First-principles data

We ran HSE06 on SrHgO2 (R-3m) and found that its ΔEf is -1.72 eV atom⁻¹.

When BaSrCu2 (Pmmn) is calculated with r2SCAN, the density is 4.58 g/cm^3, the decomposition energy ΔEd (compound minus competing phases) is 47 meV/atom, the atomisation energy per atom is 2.92 eV atom⁻¹ and the N(EF) is 0.52 per eV per atom.

When In2Hf4N3 (P-3m1) is calculated with r2SCAN, the net magnetic moment μ is 0.00 Bohr magnetons per atom.

We ran r2SCAN on PbZr3O2 (P63/mmc) and found that its ΔEf is -1.72 eV atom⁻¹.

We ran r2SCAN on a (0001) slab of Ni3Sn (P63/mmc) (slab: large) and found that its H adsorption energy (r2SCAN) is -0.92 eV, its S adsorption energy (r2SCAN) is -1.86 eV and its difference in adsorption energies (H minus S) at the r²SCAN level is 0.94 eV.

When Cs2Li7Sb3 (R3m) is calculated with r²SCAN+rVV10, the percentage of total facet area from the dominant form in the equilibrium morphology is 78 % and the Wulff shape elongation is 1.

When the (110) surface of Th3Pt3Sb4 (I-43d) is calculated with r2SCAN, the E_surf is 1.28 J m⁻².

When Ti16Ta16CuC15N16 (R3m) (NSP calculation) is calculated with r2SCAN, the computed energy gap is 0.00 eV.

We ran r²SCAN+rVV10 on K2Ag8MnAl5F28 (P2/m) and found that its ΔEf is -2.77 eV atom⁻¹.

We ran G0W0@r²SCAN on W3TeS5 (P-62m) (start: r²SCAN) and found that its lowest direct QP gap from one-shot GW starting from r2SCAN is 1.23 eV and its difference between the direct and fundamental band gaps (G0W0 from r2SCAN) is 0.00 eV.

We ran r²SCAN+rVV10 on CrSn4O11 (P-1) and found that its computed energy gap is 1.92 eV.

We ran r2SCAN on LiBeN (Cmce) and found that its computed energy gap is 3.12 eV.

When a (100) slab of ScNi3Cu2 (Cmmm) (NSP calculation) is calculated with r2SCAN, the E_surf is 1.91 J m⁻².

We ran the study of doping limits (r²SCAN, against HSE06's band edges) on CaGeO3 perovskite (Pnma) and found that its p-type pinning energy relative to the VBM is 1.07 eV and its depth of the n-type pinning level below the bottom of the conduction band is -0.23 eV.

In experiments on Dy2O3 (Ia-3), the band gap is 4.9 eV (optical edge). When Dy2O3 (P3m1) is calculated with HSE06 (remark: 4f levels left out), the computed Eg (direct) is 4.64 eV.

When Sc2Zr8O19 (P-4m2) is calculated with r²SCAN+rVV10, the cell volume per atom is 11.3 Å³ per atom.

When Mg4NiO5 (Fdd2) is calculated with r²SCAN+U, the ΔEf is -2.62 eV atom⁻¹.

When Ca2MgPt7P3 (I-4m2) is calculated with r2SCAN, the net magnetic moment μ is 0.00 Bohr magnetons per atom.

When RaZn3O4 (P3121) is calculated with HSE06, the computed Eg (direct) is 2.83 eV and the bandgap calculated with spin–orbit coupling (SOC) is 2.73 eV.

When Ba2Ir9Al9 (P4/nmm) is calculated with r²SCAN+rVV10, the density is 11.12 g/cm^3, the decomposition energy ΔEd (compound minus competing phases) is 28 meV/atom, the atomisation energy per atom is 6.21 eV atom⁻¹ and the N(EF) is 0.20 per eV per atom.

We ran r²SCAN+U on LiNi3W4O16 (P-1) and found that its density is 7.64 g/cm^3, its decomposition energy ΔEd (compound minus competing phases) is 38 meV/atom and its N(EF) is 0.20 per eV per atom.

When K3YSc2Se2S4 (C2/m) is calculated with HSE06, the cell volume per atom is 25.1 Å³ per atom.

When Ba4TiBi4 (P42/nmc) is calculated with r²SCAN+rVV10, the computed energy gap is 0.77 eV.

When a fluorine interstitial (F_i) in AlSbO4 (I41md) is calculated with the study of a defect (r²SCAN, against HSE06's band edges), the energy of formation of the defect with the Fermi energy at the gap centre, in the growth limit that favours it is 4.30 eV and the F_i formation energy (EF at midgap, elemental F reference) is 1.53 eV.